Simulation summary

Calculations on Al3P2As [P3m1] with HSE06@PBE yield a calculated energy band gap of 2.07 eV.

With WC, we obtain for B4AlSbAs4 [Cm] (+1.5% shear strain between [010] and [001]) a calculated energy band gap of 0.58 eV.

With PBEsol, we obtain for CuPt-ordered Ga2PAs [R3m] a calculated energy band gap of 0.96 eV. Experimentally, Ga2PAs (alloy, F-43m) has a band gap of 2.0 eV (300 K).

With HSE06@PBE, we obtain for indium oxide fluoride [Fddd] (+6.75% shear strain between [100] and [010]) a calculated energy band gap of 2.90 eV.

With LDA, we obtain for tin tetrafluoride [I4/mmm] a calculated energy band gap of 3.47 eV.

Calculations on SiGe [P3m1] (+0.75% biaxial strain in the (0001) plane) with GW (G0W0 from PBEsol) yield a calculated energy band gap of 0.83 eV. In experiments on Si0.5Ge0.5 (alloy, amorphous), the optical gap is 1.43 eV (film, hydrogenated a-Si,Ge:H, about 50 at.% Ge, magnetron sputtered, Tauc plot).

With PBEsol, we obtain for a 2D form of platinum(IV) selenide (+2.4% uniaxial strain in its plane, at right angles to a shortest lattice vector, other dimensions held) a calculated energy band gap of 1.26 eV.

With PBEsol, we obtain for scandium orthoaluminate [C2/m] a calculated energy band gap of 3.94 eV.

Calculations on mercury zinc sulfide (HgZnS2) [P3m1] (at 1 GPa) with HSE06@PBE yield a calculated energy band gap of 1.49 eV.

Calculations on calcium antimonide (Ca2Sb) [I4/mmm] with PBE+D3 yield a calculated energy band gap of 0.00 eV.

With HSE06, we obtain for YRbOTe [Pmm2] (-2.25% biaxial strain in the (001) plane, other dimensions held) a calculated energy band gap of 0.87 eV.

With PBEsol, we obtain for Cd4S2SeTe [Cm] (-1.5% uniaxial strain along [010]) a calculated energy band gap of 0.30 eV.